Task: estimate the DFT-PBE result for PbSnSi6 [R3m, rhombohedral] (biaxially strained by -1% in the (0001) plane).
Answer: volume 23.9 Å³ per atom

Task: estimate the DFT-PBE result for MoW3Ta2N6 [P3m1, trigonal] (biaxially strained by +3% in the (11-20) plane).
Answer: volume 12.6 Å³ per atom

Q: What does DFT (LDA) give for Ga2ZnNa6 [R-3m, rhombohedral]?
A: The volume is 24.2 Å³ per atom.

Q: What does DFT-PBEsol give for Cr2Mo4CN5 [P3m1, trigonal] (biaxially strained by -1.2% in the (0001) plane)?
A: The volume is 9.1 Å³ per atom.

Q: What does SevenNet-l3i5 (machine-learned potential) give for ZnPtSr [Ima2, orthorhombic]?
A: The volume is 22.6 Å³ per atom.

Task: estimate the DFT (r2SCAN) result for TiNbSr2O6 [I4/m, tetragonal].
Answer: volume 12.5 Å³ per atom

Q: What does DFT-PBEsol give for SnIn [P4/mmm]?
A: The volume is 25.8 Å³ per atom.

Experiment gives unstrained CdTe (F-43m) a volume of 34.01 Å³/atom (diffraction).
Task: estimate the DFT-PBEsol result for wurtzite cadmium telluride (uniaxial strain ∥ [1-100]: +1%).
Answer: volume 34.0 Å³ per atom

Q: What does DFT-PBE give for Co9TiTa2 [P-3m1, trigonal]?
A: The volume is 11.8 Å³ per atom.

Experimentally, ZnMn (Pm-3m) has a volume of 14.47 Å³/atom (diffraction).
Q: What does DFT (r2SCAN) give for ZnMn [Pm-3m, cubic] (remark: doubtful)?
A: The volume is 14.3 Å³ per atom.

In the lab, BaTiO3 (R3m) at ambient pressure shows a volume of 12.84 Å³/atom (diffraction).
Q: What does DFT (LDA) give for rhombohedral BTO (at a pressure of 6 GPa)?
A: The volume is 12.0 Å³ per atom.

In the lab, Ag3PO4 (P-43n) shows a volume of 13.68 Å³/atom (diffraction).
Q: What does DFT-PBE give for silver orthophosphate (Ag3PO4) [C2/c, monoclinic]?
A: The volume is 14.5 Å³ per atom.

Q: What does DFT-PBE give for BaSbBr [Fmmm, orthorhombic]?
A: The volume is 39.3 Å³ per atom.

Experiment gives TaGe2 (P6222) a volume of 15.79 Å³/atom (diffraction).
Task: estimate the DFT (r2SCAN) result for TaGe2 [I4/mmm].
Answer: volume 16.1 Å³ per atom

Task: estimate the DFT-PBEsol result for AuAg3Mg4 [Im-3m, cubic] (biaxially strained by -2.25% in the (001) plane).
Answer: volume 17.4 Å³ per atom

Task: estimate the MACE-MPA-0 (machine-learned potential) result for Ti3VO8 [C2/m] (-1.5% biaxial strain in the (100) plane).
Answer: volume 10.5 Å³ per atom